Calculated properties

PbO2 (space group C2/m), at 12 GPa
functional: DFT (PBEsol)
remark: without LO-TO splitting
highest zone-center phonon: 569 cm⁻¹
experiment: PbO2 (P42/mnm) at ambient pressure: highest zone-centre phonon = 653 cm⁻¹ (Raman)

Ti2TaNb3 (space group Cmmm)
functional: DFT (PBEsol)
remark: without LO-TO splitting
highest zone-center phonon: 213 cm⁻¹

Rb2Ga2SiGe (space group No. 187)
functional: BEEF-vdW
remark: without LO-TO splitting
highest zone-center phonon: 318 cm⁻¹

AlInN2 (space group P-4m2)
functional: PBEsol+D4
remark: without LO-TO splitting
highest zone-center phonon: 638 cm⁻¹